Within PBEsol, ordered Rb1.5Cs0.5AgBi (No. 6) is found to have a bulk elastic modulus of 15 GPa. Within PET-OMat-S (machine-learned potential), rhombohedral Bi (-1.5% uniaxial deformation along [11-20]) is found to have a cell volume per atom of 36.4 Å³ per atom. Experiment gives unstrained Bi (R-3m) a volume of 35.39 Å³/atom (diffraction). W2Mo2CrN5 (No. 156) (at a pressure of 5 GPa) was studied in PBEsol, where its cell volume per atom equals 9.5 Å³ per atom. ZrNbPd2Si4 (Pm) was studied in r²SCAN, where its cell volume per atom equals 16.0 Å³ per atom. Within r²SCAN, GeSi8C (No. 160) is found to have a unit-cell edge length a of 3.728 Å, a cell length c of 45.84 Å, a theoretical density of 2.793 g/cm^3, a mean distance to the closest neighbouring atom of 2.220 Å, a shortest center-to-vertex distance in the C coordination polyhedron of 1.902 Å and a longest C bond length in the first coordination shell of 1.902 Å. Ti5Fe4Rh (No. 123) was studied in r²SCAN (remark: doubtful), where its theoretical band gap E_g equals 0.00 eV. Within PBEsol+SOC, ThPb (No. 166) (remark: doubtful) is found to have a density of electronic states g(E) within roughly 0.2 eV on either side of the Fermi level of 0.777 states/eV per atom and a mean magnitude of the group velocity on the Fermi surface of 4.661 10⁵ m/s. Within r²SCAN, ordered Pd2AgMg0.5Zn0.5 (No. 123) is found to have a bulk elastic modulus of 134 GPa. Pb3O4 (No. 55) was studied in HSE06, where its threshold energy for strong absorption (10 per micrometer) equals 3.253 eV, its spectral reflectance at 589 nm equals 18.72 %, its refractive index n (λ = 589 nm) equals 2.525, its extinction coefficient k at 589 nm equals 0.000, its refractive index n (λ = 193 nm) equals 2.430 and its extinction coefficient k at 193 nm equals 1.496. As measured, Pb3O4 (phase not stated) has a refractive index of 2.42 (powder, at 589 nm, pigment). Within HSE12s, an isolated sheet of ordered MoSSe0.5Te0.5 (remark: doubtful) is found to have an electron affinity of 4.32 eV. Ti3TaCo4Al4 (No. 25) (-0.5% isotropic strain within the (001) plane) was studied in PET-OMat-S (machine-learned potential), where its cell volume per atom equals 13.9 Å³ per atom. CdSiN2 (No. 166) was studied in RPA@r2SCAN, where its ΔE_f equals 0.43 eV atom⁻¹. Within vdW-DF2, orthorhombic inverse perovskite Ca3SiO (No. 62) (-2.25% uniaxial deformation along [100]) is found to have a cell volume per atom of 21.5 Å³ per atom. Experiment gives unstrained Ca3SiO (Pnma) a volume of 20.98 Å³/atom (diffraction). ZrSe (P-62m) was studied in SCAN, where its density of electronic states g(E) within roughly 0.2 eV on either side of the Fermi level equals 0.308 states/eV per atom. Within HSE06, SnO (No. 36) is found to have a theoretical band gap E_g of 2.12 eV. When SnO (P4/nmm) is measured, the band gap is 0.7 eV. C6H20Cl2N2O10 (No. 15) (at a pressure of 1.5 GPa) was studied in rVV10 (remark: doubtful), where its reciprocal of the direction-averaged inverse hole effective mass equals 8.186 m_e.